DFT results

TaNbSb$_{2}$ (Imm2, #44), under biaxial strain of +1.6% in the (100) plane, other dimensions fixed by r2SCAN => calculated band-gap energy 0.0 eV
Mo3ReS7Te (No. 8) by PBE+D3(BJ) => formation energy from the elements -0.8 eV/atom
Ga6Se5S, sheet by HSE06@PBE (remark: doubtful) => ionisation energy 6.3 eV
TiVO4 (I41md), +2.25% biaxial strain in the (001) plane by PBEsol => magnetic moment 0.2 μB per atom
SiC (P3m1, #156) by PBE0 => calculated band-gap energy 3.4 eV; vs experimental value: SiC (6H, P63mc): band gap = 2.86 eV (298 K, indirect)
NbTi3C2Si2 (Pmm2) by PBEsol => unit-cell edge length a 2.956 Å, unit-cell parameter b 5.645 Å, length of lattice vector c 6.467 Å, ρ 4.872 g/cc, mean nearest-neighbour distance 2.267 Å, shortest Si–neighbor distance in the first coordination shell 2.625 Å
ZnSiN$_{2}$ (P3m1, #156), biaxial ε$_{∥}$ = +1.2%, (0001) plane by PBEsol (remark: without LO-TO splitting) => highest optical phonon frequency at Γ 986 cm⁻¹
Li$_{7}$Mn$_{4}$IrO$_{12}$ (C2, #5) by HSE06 => calculated band-gap energy 1.7 eV
SnGeSi$_{2}$O$_{8}$ (Pm, #6), +2.4% [001] uniaxial strain, lateral dimensions fixed by PBEsol => calculated band-gap energy 2.0 eV
B$_{6}$N$_{5}$Sb (R32, #155) by GFN1-xTB (tight binding) (remark: doubtful: it relaxed to a cell whose proportions differ from the given one's by over 8%; without LO-TO splitting) => highest optical phonon frequency at Γ 1384 cm⁻¹
MgHgSeTe (R3m, #160), uniaxial strain ∥ [1$\bar{1}$00]: -3% by PBEsol => mean transverse normal strain 1.098 %
SrMnTiSe$_{4}$ (Imma, #74), under biaxial strain of +3% in the (001) plane, other dimensions fixed by PBEsol => magnetic moment 0.7 μB per atom
Mn$_{2}$Ni$_{4}$ZnGe (C2/m, #12), uniaxial strain ∥ [001]: -2.4% by LDA => calculated band-gap energy 0.0 eV
Na2ZnSiO4 (C2221) by r2SCAN => calculated direct gap E$_{g}$,dir 3.974 eV
NiMo (P$\bar{6}$m2, #187), in the NiFe lattice by PBEsol (remark: doubtful) => density of states within about 0.2 eV of the Fermi energy 0.714 states/eV per atom
antifluorite Rb$_{2}$Se, biaxial ε$_{∥}$ = +0.8%, (110) plane by PBE (remark: without LO-TO splitting) => highest optical phonon frequency at Γ 93 cm⁻¹
Li$_{8}$HfO$_{6}$ (R$\bar{3}$, #148) by LDA (VWN) => calculated direct gap E$_{g}$,dir 5.621 eV
Si by GW (G0W0 from PBE) => calculated band-gap energy 1.1 eV; vs experimental value: band gap = 1.1 eV (bulk)
Zr$_{2}$S$_{3}$Se, nanosheet by r2SCAN => electron affinity χ 5.7 eV
Sn$_{4}$ZrGe$_{5}$ (R3m, #160) by r2SCAN => ρ 5.320 g/cc, mean nearest-neighbour distance 2.603 Å, unit-cell edge length a 4.304 Å, length of lattice vector c 54.25 Å, mean distance d$_{avg}$ of the 4 nearest atoms from the Zr site 2.722 Å
In$_{5}$ScN$_{6}$ (R3, #146) by GFN1-xTB (tight binding) => elastic stiffness constant C$_{44}$ 22.34 GPa, Voigt-Reuss-Hill Poisson ratio ν$_{VRH}$ 0.343, longitudinal wave velocity of the polycrystalline aggregate 4.170 km s⁻¹, polycrystalline transverse sound velocity 2.040 km s⁻¹, Debye temperature from elastic wave velocities 279.6 K
ferroelectric orthorhombic HfO$_{2}$ by PBEsol => VRH shear modulus G 114.1 GPa, Hill Young's modulus E$_{H}$ 292.2 GPa, Voigt-Reuss-Hill Poisson ratio ν$_{VRH}$ 0.280, longitudinal wave velocity of the polycrystalline aggregate 5.947 km s⁻¹, polycrystalline transverse sound velocity 3.285 km s⁻¹; vs experimental value: HfO2 (P21/c): shear modulus = 109.2 GPa (powder, sonic resonance at room temperature), Young's modulus = 283.6 GPa (powder, sonic resonance at room temperature); HfO2 (phase not stated): Poisson's ratio = 0.25 (bulk value)
HfMoN$_{2}$ (P$\bar{6}$m2, #187) by PBE => unit-cell edge length a 3.639 Å, length of lattice vector c 4.446 Å, ρ 9.851 g/cc, mean nearest-neighbour distance 2.101 Å, shortest N–neighbor distance in the first coordination shell 2.101 Å, maximum distance from N to its first-shell neighbors 2.223 Å
half-Heusler ScNiSb by PBE => bulk modulus K 103 GPa
Pb$_{2}$SbVO$_{6}$ (Amm2, #38) by PBEsol => magnetic moment 0.1 μB per atom
InGaP$_{2}$ (P3m1, #156) by RPBE => calculated direct gap E$_{g}$,dir 0.476 eV; vs experimental value: Ga0.5In0.5P (alloy, F-43m): band gap = 1.98 eV
Hf3Ni4 (R-3) by r2SCAN => mean atomic volume 15 Å^3/atom
Sb$_{2}$Te$_{3}$ (R$\bar{3}$m, #166) by PBE+D3(BJ) => VRH shear modulus G 25.85 GPa, Hill Young's modulus E$_{H}$ 64.04 GPa, elastic stiffness constant C$_{11}$ 81.43 GPa, elastic stiffness constant C$_{12}$ 20.03 GPa, elastic stiffness constant C$_{13}$ 28.65 GPa, elastic stiffness constant C$_{33}$ 53.94 GPa; vs experimental value: shear modulus = 18 GPa (polycrystal, 300 K, resonant ultrasound), Young's modulus = 45 GPa (polycrystal, 300 K, resonant ultrasound)
Na$_{4}$AuBiS$_{4}$ (C2/m, #12), uniaxial strain ∥ [010]: -3.6% by PBEsol => density of states within about 0.2 eV of the Fermi energy 0.433 states/eV per atom, strain-induced change in total energy 6.517 meV per atom, tension-positive uniaxial stress -2.204 GPa
perovskite-type RbNbO$_{3}$ (Amm2, #38), uniaxial strain ∥ [001]: -2.4% by rev-vdW-DF2 => mean atomic volume 14 Å^3/atom; vs experimental value: unstrained RbNbO3 (Amm2): volume = 13.63 Å³/atom (300 K, diffraction)
WMoS2Se2 (P-6m2) by r2SCAN+rVV10 => mean atomic volume 19 Å^3/atom
CrGaS$_{2}$Cl$_{2}$ (Pmm2, #25) by rev-vdW-DF2 => formation energy from the elements -0.9 eV/atom